DFT results

| Compound | Space group | Theory | Shear modulus [GPa] | Young's modulus [GPa] | expt. |
|---|---|---|---|---|---|
| Al<sub>5</sub>As<sub>3</sub>Se<sub>3</sub> | Pmm2 | r²SCAN+rVV10 | 31 | 77 | - |
| BaAgSn<sub>3</sub> | I4mm | r²SCAN+rVV10 | 21 | 56 | - |
| TaMoO<sub>5</sub> | C2/c | r²SCAN+U | 92 | 240 | - |
| MnCo4Ga3 | Pmmm | DFT-r2SCAN | 94 | 239 | - |
| Ba<sub>2</sub>RuO<sub>3</sub> | Immm | DFT-r2SCAN | 37 | 100 | - |
| Lu<sub>16</sub>Bi<sub>15</sub>AuO<sub>48</sub> | R3 | DFT-r2SCAN | 26 | 71 | - |
| Ca2CuZn2P3 | P63/mmc | DFT-r2SCAN | 53 | 129 | - |
| MgHgZn2Se4 | I-4 | r²SCAN+rVV10 | 21 | 56 | - |
| Y4Ag3Ga | R-3m | DFT-r2SCAN | 29 | 76 | - |
| Ga<sub>7</sub>Ti<sub>8</sub>SbF<sub>48</sub> | P-1 | r²SCAN+U | 30 | 67 | - |
| MgZr<sub>2</sub>In<sub>5</sub> | P4/mmm | DFT-r2SCAN | 39 | 100 | - |
| LaNiZn | Pnma | DFT-r2SCAN | 18 | 49 | - |
| LiGa<sub>3</sub>As<sub>2</sub>Te<sub>2</sub> | P-4m2 | r²SCAN+rVV10 | 23 | 59 | - |
| Fe<sub>7</sub>PdSe<sub>16</sub> | R-3 | DFT-r2SCAN | 90 | 212 | - |
| Ba<sub>3</sub>Pd<sub>2</sub>Zn<sub>3</sub> | Cmcm | DFT-r2SCAN | 12 | 32 | - |
| PbGe3Te4 | Pm-3m | r²SCAN+rVV10 | 40 | 94 | - |
| NiPdSi<sub>2</sub> | P2<sub>1</sub>/m | DFT-PBEsol | 71 | 188 | - |
| Be<sub>31</sub>NiO<sub>32</sub> | Fmm2 | DFT-r2SCAN | 128 | 320 | - |
| KPt<sub>6</sub>TlB<sub>2</sub> | P6/mmm | r²SCAN+rVV10 | 42 | 116 | - |
| Pt2GaSb | P-6m2 | DFT-r2SCAN | 46 | 126 | - |
| Ca<sub>5</sub>Cr<sub>3</sub>O<sub>12</sub> | Pnma | DFT-r2SCAN | 34 | 87 | - |
| Ta<sub>8</sub>Zn | I4/mmm | r²SCAN+rVV10 | 56 | 154 | - |
| Sc<sub>2</sub>SbTe | P6<sub>3</sub>/mmc | DFT-r2SCAN | 41 | 103 | - |
| Magnéli phase Ti<sub>6</sub>O<sub>11</sub> | P-1 | DFT-r2SCAN | 93 | 243 | - |
| SrCrF<sub>4</sub> | I4/mcm | r²SCAN+U | 30 | 79 | - |
| BiCoO(AsO<sub>4</sub>) | P-1 | r²SCAN+rVV10 | 34 | 88 | - |
| HfTaN | P3m1 | DFT-r2SCAN | 136 | 345 | - |
| epsilon-Cu<sub>3</sub>Sn | Pmmn | DFT-r2SCAN | 45 | 121 | shear modulus 41.69 GPa (293 K, from Young's modulus and Poisson's ratio measured in compression), Young's modulus 123.2 GPa (ultrasonic pulse-echo) |
| Ba<sub>15</sub>CaO<sub>4</sub>F<sub>24</sub> | Cm | DFT-r2SCAN | 21 | 56 | - |
| Cr<sub>2</sub>SiB<sub>2</sub> | Cmmm | DFT-r2SCAN | 169 | 424 | - |
| strontium nickel molybdate | I4/m | DFT-r2SCAN | 61 | 162 | - |
| CuCd<sub>4</sub>Zn<sub>3</sub>Sn<sub>8</sub>Sb<sub>16</sub> | I-4 | r²SCAN+rVV10 | 20 | 52 | - |